Formula & measured & Theory & Formation energy per atom [eV per atom] \\
\hline
sinoite (Si$_2$N$_2$O) & formation enthalpy -888 kJ/mol, or -1.84 eV/atom (powder, 298.15 K, Knudsen-cell mass spectrometry) & DFT-r2SCAN & -1.83 \\